Calculations on AlBNAs in P-6m2 with PBE+D3 yield a C33 of 26.54 GPa, a C44 of 8.02 GPa and a Poisson's ratio (Hill) of 0.249.
With r²SCAN, we obtain for wurtzite aluminium nitride in #186 a C33 of 384.7 GPa, a C44 of 123.1 GPa, a Poisson's ratio (Hill) of 0.239, a Vickers hardness (empirical model) of 20.05 GPa, a polycrystalline longitudinal sound velocity of 10.88 km s⁻¹ and a polycrystalline transverse sound velocity of 6.371 km s⁻¹. When it is measured, the C33 is 388.5 GPa (single crystal, 300 K), the C44 is 118 GPa, the Poisson's ratio is 0.24 (ceramic), the Vickers hardness is 1180 kgf/mm² (ceramic, bulk sintered reference), the longitudinal speed of sound is 10500 m/s (ceramic) and the transverse speed of sound is 6333 m/s (wurtzite).
With PBE, we obtain for ordered Sc₀.₅In₀.₅N in #123 a C33 of 275.5 GPa and a C44 of 125.6 GPa.
Calculations on Ge₂Si in #156 with LDA yield a C33 of 178.6 GPa, a C44 of 53.96 GPa, a Poisson's ratio (Hill) of 0.207, a Vickers hardness (empirical model) of 9.005 GPa, a polycrystalline longitudinal sound velocity of 5.939 km s⁻¹ and a polycrystalline transverse sound velocity of 3.612 km s⁻¹.
With PBE+U+D3(BJ), we obtain for Cu₃AgO₂ in #166 a C33 of 140.0 GPa, a C44 of 4.64 GPa, a Poisson's ratio (Hill) of 0.454, a polycrystalline longitudinal sound velocity of 3.795 km s⁻¹, a polycrystalline transverse sound velocity of 1.104 km s⁻¹ and a Debye temperature Θ_D from the average sound velocity of 154.8 K.
With LDA, we obtain for Ca₂BaSb₂ in #164 (in the BaCa₂Bi₂ lattice) a C33 of 38.13 GPa and a C44 of 23.71 GPa.
With PBE+D3(BJ)-ATM, we obtain for niobium monoarsenide (NbAs) in #187 a C33 of 351.5 GPa and a C44 of 184.6 GPa.
With PBEsol, we obtain for Al₂InAs₃ in #156 a C33 of 128.2 GPa and a C44 of 30.19 GPa.
Calculations on strontium aluminum niobate (Sr₂AlNbO₆) in #123 with PBEsol yield a C33 of 290.0 GPa, a C44 of 110.5 GPa, a Poisson's ratio (Hill) of 0.234, a polycrystalline longitudinal sound velocity of 7.787 km s⁻¹, a polycrystalline transverse sound velocity of 4.587 km s⁻¹ and a Debye temperature Θ_D from the average sound velocity of 662.0 K.
With PBE, we obtain for AlGa₂P₃ in #119 a C33 of 124.5 GPa, a C44 of 62.72 GPa, a Poisson's ratio (Hill) of 0.238, a Vickers hardness (empirical model) of 7.505 GPa, a polycrystalline longitudinal sound velocity of 6.487 km s⁻¹ and a polycrystalline transverse sound velocity of 3.801 km s⁻¹.
With PBEsol, we obtain for Y₂AuAgO₄ in #187 a C33 of 277.7 GPa and a C44 of 9.35 GPa.
With r²SCAN, we obtain for ordered In₀.₅Al₀.₅YN₂ in #115 a C33 of 112.2 GPa, a C44 of 51.21 GPa, a Poisson's ratio (Hill) of 0.340, a polycrystalline longitudinal sound velocity of 5.989 km s⁻¹, a polycrystalline transverse sound velocity of 2.949 km s⁻¹ and a Debye temperature Θ_D from the average sound velocity of 400.4 K.
With r²SCAN, we obtain for CsGeFI₂ in #123 a C33 of 68.46 GPa, a C44 of 14.74 GPa, a Poisson's ratio (Hill) of 0.270, a polycrystalline longitudinal sound velocity of 3.187 km s⁻¹, a polycrystalline transverse sound velocity of 1.790 km s⁻¹ and a Debye temperature Θ_D from the average sound velocity of 183.7 K.
Calculations on InAl2Sb3 in P3m1 with r²SCAN yield a C33 of 101.8 GPa, a C44 of 25.31 GPa, a Poisson's ratio (Hill) of 0.266, a Vickers hardness (empirical model) of 4.326 GPa, a polycrystalline longitudinal sound velocity of 4.362 km s⁻¹ and a polycrystalline transverse sound velocity of 2.465 km s⁻¹.
Calculations on PbAl2HfO6 in P4/mmm with PBE yield a C33 of 315.3 GPa, a C44 of 130.7 GPa, a Poisson's ratio (Hill) of 0.245, a polycrystalline longitudinal sound velocity of 6.413 km s⁻¹, a polycrystalline transverse sound velocity of 3.728 km s⁻¹ and a Debye temperature Θ_D from the average sound velocity of 564.3 K.
With LDA, we obtain for ordered InP₀.₅Sb₀.₅ in #166 a C33 of 104.4 GPa, a C44 of 39.10 GPa, a Poisson's ratio (Hill) of 0.333, a polycrystalline longitudinal sound velocity of 3.943 km s⁻¹, a polycrystalline transverse sound velocity of 1.972 km s⁻¹ and a Debye temperature Θ_D from the average sound velocity of 230.3 K.
Calculations on ordered GaSe₀.₇₅S₀.₂₅ in #156 with r2SCAN+D3(BJ) yield a C33 of 34.64 GPa and a C44 of 8.90 GPa.
Calculations on ordered In₀.₇₅Al₀.₂₅N in #156 with PBE yield a C33 of 241.9 GPa, a C44 of 49.17 GPa, a Poisson's ratio (Hill) of 0.304, a Vickers hardness (empirical model) of 8.616 GPa, a polycrystalline longitudinal sound velocity of 5.856 km s⁻¹ and a polycrystalline transverse sound velocity of 3.105 km s⁻¹.
Calculations on SnZrBa₂O₆ in #123 (external pressure of 8 GPa) with LDA yield a C33 of 402.4 GPa, a C44 of 98.03 GPa, a Poisson's ratio (Hill) of 0.267, a polycrystalline longitudinal sound velocity of 7.067 km s⁻¹, a polycrystalline transverse sound velocity of 3.986 km s⁻¹ and a Debye temperature Θ_D from the average sound velocity of 555.5 K.
Calculations on ordered Ba₀.₅Ca₀.₅Si₂ in #164 with PBE yield a C33 of 68.82 GPa and a C44 of 42.15 GPa.
Calculations on stishovite (silicon(IV) oxide) with LDA yield a C33 of 742.1 GPa, a C44 of 251.9 GPa, a Poisson's ratio (Hill) of 0.215, a polycrystalline longitudinal sound velocity of 11.86 km s⁻¹, a polycrystalline transverse sound velocity of 7.144 km s⁻¹ and a Debye temperature Θ_D from the average sound velocity of 1190 K. In the lab, it shows a C33 of 776 GPa (stishovite (rutile structure), 298 K), a C44 of 252 GPa (stishovite (rutile structure), 298 K), a Poisson's ratio of 0.217 (stishovite), a longitudinal speed of sound of 11.7 km/s (stishovite, 298 K, isotropic average from elastic moduli), a transverse speed of sound of 6.898 km/s (stishovite, 298 K, ultrasonic pulse) and a Debye temperature of 1217 K (stishovite, from elastic constants, from room-temperature mean sound velocity).
Calculations on lanthanum lutetium oxide (LaLuO₃) in #156 with PBEsol yield a C33 of 158.7 GPa and a C44 of 73.48 GPa.
With PBEsol, we obtain for tritin tetranitride (Sn₃N₄) in #159 a C33 of 185.1 GPa and a C44 of 42.40 GPa.
With LDA, we obtain for CdI2-type cobaltous bromide a C33 of 37.91 GPa, a C44 of 11.01 GPa and a Poisson's ratio (Hill) of 0.297.